DFT results

KAu2AsO4 (No. 23) by DFT (PBEsol) -> bulk modulus 30 GPa
Cd2MgS2Se (No. 44) by DFT (r2SCAN) -> calculated band gap 2.06 eV
Ga5Sb2AsS3 (No. 25) by PET-OMAD-S (machine-learned potential) -> shear modulus (Hill average) 19.06 GPa, Young's modulus (Hill average) 48.61 GPa, Poisson's ratio (Hill average) 0.275, longitudinal speed of sound in a polycrystal 3.689 km/s, transverse speed of sound in a polycrystal 2.054 km/s, elastic Debye temperature 231.3 K
silver thiophosphate (No. 31), -3.6% uniaxial deformation along [010] by mTASK -> calculated band gap 2.55 eV; vs experimental value: unstrained Ag3PS4 (Pmn21): band gap = 2.43 eV (powder, diffuse reflectance)
BeZn3Te3S (R3m) by TPSS -> mean electron effective mass 0.25 m_e
Fe4CuAl5 (No. 123) by MACE-MPA-0 (machine-learned potential) -> formation energy -0.32 eV/atom
TiTaNi5Pt (Pmm2) by PET-OMat-S (machine-learned potential) -> lowest optical phonon at the zone centre (negative if imaginary) 102.8 cm⁻¹
YRhC (P42/mmc), on the lattice of YCoC by PET-OMat-S (machine-learned potential) -> bulk modulus 205 GPa
RuCrIr6 (P4/mmm) by DFT (r2SCAN) (remark: not the ground state) -> net magnetic moment 0.00 μB/atom
Hf2Pd3Au4 (No. 12) by GAM -> formation energy -0.43 eV/atom
Mn4FeGe (No. 65) by MACE-MPA-0 (machine-learned potential) -> formation energy -0.08 eV/atom
CuCdAlTe3 (No. 8) by DFT (PBEsol) -> calculated band gap 0.55 eV
ordered In0.8Al0.2P0.6As0.4 (No. 44) by DFT (r2SCAN) -> volume 25.5 Å³/atom
Mn2NiAl2B2 (No. 65) by SevenNet-0 (machine-learned potential) (remark: doubtful: it relaxed to a cell whose proportions differ from the given one's by over 8%) -> lowest optical phonon at the zone centre (negative if imaginary) 42.84 cm⁻¹
AlSiO3 (No. 162), -1% uniaxial deformation along [1-100] by SevenNet-l3i5+D3(BJ) (machine-learned potential) -> energy relative to the unstrained cell 1.015 meV/atom, uniaxial stress, positive in tension -2.982 GPa
NaSnAs (R-3m) by hybrid DFT (HSE06) -> calculated band gap 0.24 eV; vs experimental value: NaSnAs (P63mc): band gap = 0.65 eV (powder, diffuse reflectance)
KLaHf2O6 (No. 38) by DFT (r2SCAN) -> volume 13.7 Å³/atom
CaSc2O4 (Fd-3m) by DFT (r2SCAN) -> mean electron effective mass 0.88 m_e
Fe3Pd3Co2 (No. 47) by DFT (PBEsol) -> net magnetic moment 1.59 μB/atom
RhPdP (No. 129) by r2SCAN+rVV10 -> calculated band gap 0.00 eV
Ca2LiPt4Ge3 (No. 115) by MACE-MPA-0 (machine-learned potential) -> shear modulus (Hill average) 18.87 GPa, Young's modulus (Hill average) 52.89 GPa, elastic constant C11 113.7 GPa, elastic constant C12 58.68 GPa, elastic constant C13 91.26 GPa, elastic constant C33 129.6 GPa
NpSi2 (C2/c), +3.6% uniaxial strain along [010] by hybrid DFT (HSE06) -> calculated band gap 0.00 eV
Mn2CoCd (No. 216) by PBEsol+SOC (remark: not the ground state) -> density of states within about 0.2 eV of the Fermi level 0.985 states/eV per atom, largest spin moment on one atom 3.252 μB, largest orbital moment on one atom, in size 0.063 μB
CaBi2O4 (Fd-3m) by DFT (PBEsol) -> formation energy -1.69 eV/atom
Pt7Cu (No. 225), biaxially strained by +3% in the (001) plane by N12-SX -> calculated band gap 0.00 eV
CH3N3O2Se (P-1), at 8 GPa by PET-OMat-S+D3(BJ) (machine-learned potential) -> lowest optical phonon at the zone centre (negative if imaginary) 65.76 cm⁻¹
YTeS (No. 8) by hybrid DFT (HSE06) -> formation energy -1.57 eV/atom
Ba2TaO4 (No. 139), +1.6% uniaxial deformation along [001] by vdW-DF3-opt1 -> calculated band gap 0.00 eV
C28H10F8Te4 (P21/c) by r2SCAN+D3(BJ)+SOC -> volume 12.4 Å³/atom
HfTi2Ga4 (No. 71) by DFT-LDA -> density of states within about 0.2 eV of the Fermi level 0.486 states/eV per atom
Be4CdTe5 (I-4m2) by WC -> hole mass (harmonic mean over directions) 0.315 m_e
RuCrAs2 (No. 26) by DFT (PBEsol) -> density 8.495 g/cm³, mean distance to the nearest neighbour 2.430 Å, lattice constant a 3.444 Å, lattice constant b 6.145 Å, lattice constant c 5.595 Å, mean distance from the As site to its 8 nearest neighbours 2.607 Å